Within PBEsol, HgPbSe₂ (No. 115) is found to have a cell volume per atom of 33.8 Å³ per atom.

Hf2Ti3N4 (P-3m1) was studied in PBEsol, where its incompressibility equals 241 GPa.

Within HISS, γ-TiCu (P4/nmm) (+3% shear strain between [100] and [001]) is found to have a calculated VBM–CBM gap of 0.00 eV.

PbHgTe₂ (No. 31) (at 1 GPa) was studied in r2SCAN+SOC, where its cell volume per atom equals 33.1 Å³ per atom.

AuGaSe₂ (No. 84) was studied in PET-OMat-S (machine-learned potential), where its enthalpy of formation equals -0.41 eV/atom.

HfTi₂NbN₄ (No. 156) was studied in MACE-MPA-0 (machine-learned potential), where its enthalpy of formation equals -1.58 eV/atom.

Ti₅VAl₂C₄ (No. 164) was studied in MACE-MPA-0 (machine-learned potential), where its lowest zone-center optical phonon frequency (negative if imaginary) equals 64.24 cm^-1.

TiSnPtS6 (R3) was studied in HSE06+D3(BJ), where its calculated E_g^dir equals 1.577 eV and its directional harmonic mean hole mass ⟨1/m_h*⟩⁻¹ equals 0.655 m0.

Within PET-OMat-S+D3(BJ) (machine-learned potential), In₂GaAlSb₄ (No. 82) is found to have a Hill shear modulus of 22.42 GPa, a modulus of elasticity (Hill average) of 57.88 GPa, an elastic stiffness c11 of 65.26 GPa, an elastic stiffness c12 of 36.42 GPa, an elastic stiffness c13 of 36.50 GPa and an elastic stiffness c33 of 65.68 GPa.

SrMgAgSn₂ (No. 119) was studied in HSE03, where its elastic stiffness c33 equals 97.23 GPa, its elastic stiffness c44 equals 28.50 GPa, its ν_VRH equals 0.266, its v_L (polycrystal) equals 3.790 km/s, its aggregate shear-wave velocity V_S equals 2.141 km/s and its elastic Debye temperature θ_D equals 237.1 K.

Within SevenNet-l3i5+D3(BJ) (machine-learned potential), NaGeP (No. 160) is found to have an enthalpy of formation of -0.33 eV/atom.

Within HSE06, Fr₂MoAuI₆ (No. 225) (remark: without LO-TO splitting) is found to have a highest optical phonon frequency at Γ of 165 cm^-1.

Within r²SCAN, Y₃AuAg₂ (No. 164) is found to have an electrical resistivity at 300 K of 26.1 μΩ-cm.

Within PBEsol, TaZrCrRu (P4mm) is found to have a N(E) within ~0.2 eV of E_F of 0.713 states/eV per atom, a mean carrier speed at the Fermi energy of 3.929 10⁵ m/s, a spin polarisation in the vicinity of the Fermi level of -8.49 % and a maximum spin magnetic moment on a single atom of 0.574 Bohr magnetons.

Within RS-DDH, NbRhSi (No. 216) (with the lattice vectors of NbRhGe) is found to have a calculated VBM–CBM gap of 0.77 eV.

Within MACE-MPA-0 (machine-learned potential), MgMnNi4Au2N2 (I4/mmm) (-3% biaxial strain in the (100) plane) (remark: not the ground state) is found to have a cell volume per atom of 11.6 Å³ per atom.

Within HSE06, Zr₄AuInN₂ (No. 187) is found to have a lowest zone-center optical phonon frequency (negative if imaginary) of 62.43 cm^-1.

Within MS2, SrRu2Ga3 (P6/mmm) is found to have a N(E) within ~0.2 eV of E_F of 0.703 states/eV per atom.

Within optB86b-vdW, Y₃NiLi₂Al₃ (No. 189) is found to have a magnetic moment per atom of 0.00 μ_B/atom.

Ti₄NbWAl₆ (No. 12) was studied in MS-PBEl, where its cell volume per atom equals 16.1 Å³ per atom.

Within vdW-DF-cx, Sc₂MnNbO₇ (No. 8) (remark: doubtful: it includes the strain energy of another functional's geometry) is found to have an enthalpy of formation of -2.96 eV/atom.

Within HSE06, Zn₆S₅Te (No. 8) ([010] axis strained uniaxially by -1%) is found to have an a of 20.45 Å, a b of 3.886 Å, a c-axis length of 6.818 Å, a crystal density of 4.428 g/cm^3, a mean NN distance of 2.366 Å and a minimum first-shell coordination distance d_min of Zn of 2.316 Å.

Within HSE06, NaLiSe (No. 216) is found to have a calculated VBM–CBM gap of 3.52 eV.

Cu2Sb-type manganese aluminum germanide was studied in TM, where its calculated VBM–CBM gap equals 0.00 eV. As measured, it has a band gap of 0 eV (metallic, no gap).